{"formula": "LiBiO2", "sg": "Ibam", "xc": "r2SCAN+D4", "volume [Å³ per atom]": 14, "observed": "volume 14.51 Å³/atom (diffraction)"}